crystal & space group & case & method & remark & E$_{vac}$ − E$_F$ [eV] & experiment \\
\hline
TiAl2 & I41/amd & (001) surface, 6.0 Å film & GGA-PBE & - & 4.25 & - \\
AuSn$_2$ (111) surface & Fm$\bar{3}$m & 7.7 Å thick & revPBE & - & 3.80 & - \\
NiAs-type CrTe & P63/mmc & (10-10) surface, 14.0 Å film & LDA & - & 4.68 & - \\
AuScSSe & P3m1 & sheet, 2 layers & LDA & doubtful & 5.41 & - \\
fcc Cu (001) surface & - & 5.4 Å thick & GGA-PBE & - & 4.50 & work function 4.59 eV (fcc, single crystal, (001) face) \\
In (101) surface & I4/mmm & 13.5 Å thick & GGA-PBE & - & 3.64 & In (I4/mmm): work function 4.12 eV \\
Ag$_3$In (10$\bar{1}$0) surface & P$\bar{3}$m1 & 10.4 Å thick & r²SCAN & - & 4.13 & - \\
RuNiGe$_2$ (100) surface & Pmn2$_1$ & 4.7 Å thick & LDA & - & 4.93 & - \\
hcp Al (10$\bar{1}$0) surface & - & 14.8 Å thick & GGA-PBEsol & - & 4.28 & Al (phase not stated): work function 4.28 eV (polycrystal or average over low-index faces) \\
wilkmanite (Ni$_3$Se$_4$) & - & (110) facet, 10.4 Å thick & GGA-PBEsol & - & 4.96 & - \\
Sc2Al & - & (11-20) film, about 7 Å thick, with Ca for the outermost Sc & GGA-PBE & - & 3.20 & - \\
Ta$_2$WMo$_2$ (010) surface & Fmmm & 6.9 Å thick & r²SCAN & - & 4.81 & - \\
ZrSnSe$_2$S$_2$ & P2/m & nanosheet, 1L & PBE+D3(BJ) & doubtful & 5.98 & - \\
TaW2Mo2 & C2/m & (100) surface, 12.9 Å film & r²SCAN & - & 4.34 & - \\
orthorhombic NiGe (010) surface & Pnma & 5.2 Å thick & PBE+rVV10L & - & 4.54 & - \\
ThPb & - & film with its surfaces parallel to the (11$\bar{2}$0) planes, ~9 Å thick, outermost Pb replaced by Sn & GGA-PBEsol & - & 3.33 & - \\